First-principles data

According to PBEsol, the (11-20) surface plane of hexagonal CaIn2P2 (P6_3/mmc) (thickness t = 4.0 Å) has an ionization potential of 4.13 eV.

At the HSE06@PBE level, the (010) surface plane of monoclinic AlB3N2P2 (Cm) (thickness t = 4.6 Å) shows an ionization potential of 5.85 eV.

At the r²SCAN+rVV10 level, a free-standing 2D crystal of monoclinic TiSnSe4 (P2_1/m) (1L) shows an ionization potential of 5.82 eV.

At the LDA level, the (010) surface plane of orthorhombic ZnSb (Pbca) (thickness t = 11.7 Å) shows an ionization potential of 4.53 eV.

At the LDA level, the (11-20) surface plane of rhombohedral GaVC2 (R3m) (thickness t = 6.5 Å) shows an ionization potential of 4.57 eV.

At the HSE06 level, the (11-20) surface plane of trigonal Al2NP (P3m1) (thickness t = 3.5 Å) shows an ionization potential of 6.35 eV.

According to PBE, a neutral S-on-W antisite in a sheet of MoWS4 (36-atom cell) has an ionization potential of 5.43 eV.

When Ge2SSe (alloy, Pnma) is measured, the ionisation energy is 5.6 eV (XPS). At the PBEsol level, a sheet of Ge2SSe (Pmc21) (3 layers) (remark: doubtful) shows an ionization potential of 4.49 eV.

At the PBEsol level, the (11-20) surface plane of trigonal Hg3SeTe2 (P3m1) (thickness t = 6.8 Å) shows an ionization potential of 5.03 eV.

According to rVV10, a free-standing 2D crystal of rhombohedral WTe2 (R3m) (2 monolayers) (remark: doubtful) has an ionization potential of 4.83 eV.

According to RPBE, the (001) surface of Na2S (Pnma) (4.2 Å film) has an ionization potential of 2.93 eV.

At the PBE level, the (11-20) surface plane of rhombohedral GdAgS2 (R3m) (thickness t = 6.6 Å) shows an ionization potential of 4.57 eV.

At the PBE+D3(BJ) level, the (0001) surface plane of corundum-type Ga2O3 (thickness t = 6.7 Å) shows an ionization potential of 7.28 eV.

According to r²SCAN+rVV10, a free-standing 2D crystal of trigonal SiSSe (P3m1) (3 monolayers) (remark: doubtful) has an ionization potential of 6.26 eV.

At the PBE+D3 level, a sheet of CaMg2I6 (C2/m) (1 layer) shows an ionization potential of 6.40 eV.

At the PBE+D3 level, the (001) surface plane of α-cristobalite GeO2 (P4_12_12) (thickness t = 9.0 Å) shows an ionization potential of 7.93 eV.

According to vdW-DF-cx, the (11-20) surface plane of rhombohedral InGaZnO4 (R3m) (thickness t = 4.9 Å) has an ionization potential of 5.74 eV.

At the r²SCAN level, the (11-20) surface plane of CuPt-ordered In0.5Ga0.5Sb (R3m) (thickness t = 6.7 Å) shows an ionization potential of 4.82 eV.

According to HSE06@PBE, the (010) surface plane of monoclinic SnGe2N4 (P2_1/m) (thickness t = 8.0 Å) has an ionization potential of 6.58 eV.

According to PBE0@PBE, a free-standing 2D crystal of alpha-PtO2 (P6_3mc) (3 monolayers) (remark: doubtful) has an ionization potential of 8.53 eV.

According to r²SCAN, a free-standing 2D crystal of rhombohedral Bi2Se3 (R-3m) (1L) has an ionization potential of 6.17 eV.

According to HSE06@PBE, a slab cut parallel to the (100) plane of HfO2 (thickness: approx. 10 Å) has an ionization potential of 8.41 eV.

According to PW91, the (11-20) surface plane of trigonal ordered Mg0.5Zn0.5Te (P3m1) (thickness t = 13.4 Å) has an ionization potential of 5.57 eV.

According to PBE+D3(BJ), a free-standing 2D crystal of beta-PbO (1L) has an ionization potential of 4.73 eV.

According to PBEsol, the (10-10) surface of ZrSiC2 (P63mc) (14.2 Å film) has an ionization potential of 3.24 eV.

At the HSE06 level, a slab cut parallel to the (010) plane of ordered Sr0.5Ca0.5H2 (slab thickness of about 14 Å, indexed in the ordered cell, H atoms nearest the surface replaced with Cl) shows an ionization potential of 6.10 eV.

At the SCAN level, a sheet of BiSbTe3 shows an ionization potential of 5.35 eV.

According to PBEsol, a slab cut parallel to the (001) plane of SrO (thickness: approx. 13 Å) has an ionization potential of 3.64 eV.

According to HSE06@PBE, the (001) surface plane of orthorhombic RuS2 (Pnnm) (thickness t = 19.8 Å) has an ionization potential of 5.45 eV.

When the (110) surface of AlSb (F-43m) is measured, the ionisation energy is 5.15 eV (single crystal, (110) face, photoelectric threshold). According to PBE+D3(BJ), the (110) surface of AlSb (F-43m) (13.1 Å film) has an ionization potential of 4.66 eV.

At the optB86b-vdW level, the (100) surface plane of tetragonal SnSi2Ge3 (I-4m2) (6.1 Å thick hydrogen-passivated film) shows an ionization potential of 4.59 eV.

According to PBEsol+D3, a slab cut parallel to the (11-20) plane of BeSiP2 (~11 Å thick, indexed on the ordered crystal's axes) has an ionization potential of 5.17 eV.